Computed values

| compound | symmetry | system | experimental value | method | remark | result |
|---|---|---|---|---|---|---|
| C18H16S2 | P21/c | - | volume 10.58 Å³/atom (300 K, diffraction) | r2SCAN+D3(BJ) | - | cell volume per atom 9.8 Å3/atom |
| monoclinic Al$_{4}$In$_{2}$AsPSb$_{4}$ | Cm | applied [001]–[010] shear of +3.38% | - | DFT (PBEsol) | doubtful: the k-mesh, or the interpolation on it, may be too coarse | strain energy 2.293 meV/atom; τ$_{shear}$ 0.850 GPa |
| rhombohedral CuRbF$_{6}$ | R-3 | - | - | B1WC | - | calculated band gap 2.49 eV |
| cubic CoNi$_{4}$Sc | F-43m | - | - | SevenNet-l3i5 (machine-learned potential) | without LO-TO splitting | highest optical phonon frequency at Γ 385 1/cm |
| monoclinic ZrS$_{3}$ | P2$_{1}$/m | uniaxial strain ε = -1.5% along [001] | unstrained ZrS3 (P21/m): hole mass 0.87 m_e (along b, nano-ARPES); unstrained ZrS3 (ZrSe3 type, P21/m): smallest direct gap 2.57 eV (single crystal, E perpendicular to b, optical absorption) | HSE06+D3 | - | calculated minimum direct band gap 2.061 eV; hole conductivity effective mass (directional harmonic mean) 0.775 m_e; strain energy 0.582 meV/atom; σ (uniaxial, tension positive) -0.494 GPa |
| RuCo4Al5 | P4/mmm | - | - | DFT (PBEsol) | without LO-TO splitting | highest optical phonon frequency at Γ 420 1/cm |
| Fe7Pd2 | P-3m1 | - | - | SOGGA11 | - | cell volume per atom 13.4 Å3/atom |
| SrAg2GeS4 | Pmn21 | +3% biaxial strain in the (100) plane | - | r2SCAN meta-GGA | - | hole conductivity effective mass (directional harmonic mean) 1.014 m_e; strain energy 3.672 meV/atom; average in-plane stress (σ$_{xx}$ + σ$_{yy}$)/2 (tensile > 0) 0.808 GPa |
| monoclinic Sr$_{2}$CuPBi | P2$_{1}$/m | - | - | r2SCAN meta-GGA | - | density of states within about 0.2 eV of the Fermi energy 0.567 states/eV per atom |
| rhombohedral Au$_{2}$PSe | R-3m | - | - | HSE06 hybrid DFT | - | density of states within about 0.2 eV of the Fermi energy 0.377 states/eV per atom; ⟨v$_{F}$⟩ 8.602 10⁵ m/s |
| monoclinic OsS$_{2}$Br$_{12}$ | C2/m | pressure: 1 GPa | - | HSE06 hybrid DFT | - | magnetic moment 0.13 μB/atom |
| tetragonal GaCd$_{2}$LiS$_{4}$ | I-4 | ε$_{biax}$ = +4.5% in the (001) plane | - | mBEEF | - | hole conductivity effective mass (directional harmonic mean) 0.601 m_e |
| chalcopyrite AlCuSe$_{2}$ | - | uniaxial strain ε = -1% along [001] | unstrained AlCuSe2 (I-42d): band gap 2.7 eV | SCAN | - | calculated minimum direct band gap 1.481 eV |
| Au2AgZn | P4/mmm | - | - | HSE06 hybrid DFT | doubtful: it includes the strain energy of another functional's geometry | ΔE$_{f}$ -0.16 eV atom⁻¹ |
| trigonal PbCa$_{2}$Cl$_{6}$ | P-31m | - | - | HSE06+D3 | - | calculated minimum direct band gap 5.095 eV; Hill shear modulus 7.66 GPa; isotropic Young's modulus in the Voigt–Reuss–Hill (VRH) scheme 19.59 GPa; elastic stiffness constant C$_{11}$ 45.61 GPa; elastic stiffness constant C$_{12}$ 12.70 GPa; elastic stiffness constant C$_{13}$ 6.79 GPa |
| orthorhombic CuLuSrS$_{2}$Se | Cmcm | - | - | PET-OMat-S (machine-learned potential) | without LO-TO splitting | highest optical phonon frequency at Γ 271 1/cm |
| LaCu3O4 | Pm-3n | at 12 GPa | - | PBEsol+D3(BJ)+U | - | density of states within about 0.4 eV of the Fermi energy 0.361 states/eV per atom |
| orthorhombic Al$_{2}$ZnPt$_{5}$ | Cmmm | - | - | r2SCAN meta-GGA | - | mass density 15.67 g cm⁻³; mean distance to the closest neighbouring atom 2.635 angstrom; cell length a 7.357 angstrom; lattice parameter b 7.985 angstrom; cell parameter along the c axis 3.948 angstrom; ⟨d⟩ from the Pt site to its 12 NNs 2.747 angstrom |
| tetragonal PbTiSr$_{3}$O$_{7}$ | I4mm | - | - | DFT (PBEsol) | - | cell volume per atom 14.2 Å3/atom |
| orthorhombic Co$_{2}$Cr$_{2}$VNb$_{3}$ | Cmcm | - | - | PET-OMat-S (machine-learned potential) | - | ΔE$_{f}$ -0.01 eV atom⁻¹ |
| cubic VNbBr$_{6}$ | Fm-3m | pressure: 2 GPa | - | r2SCAN meta-GGA | - | cell volume per atom 33.0 Å3/atom |
| cubic MnRb$_{2}$I$_{6}$ | Fm-3m | constrained to the K$_{2}$MnI$_{6}$ lattice | - | PBEsol+DMFT | - | largest long-lived d-shell local moment in the paramagnetic state 3.768 μ_B; maximum equal-time d-shell moment 3.934 μ_B |
| In2S3 | R-3c | +5.4% shear strain between [11-20] and [1-100] | - | r2SCAN meta-GGA | - | average electron effective mass 0.11 m_e |
| orthorhombic Cu$_{2}$Te | Cmcm | ε$_{biax}$ = -1% in the (010) plane | - | rVV10 | - | cell volume per atom 20.1 Å3/atom |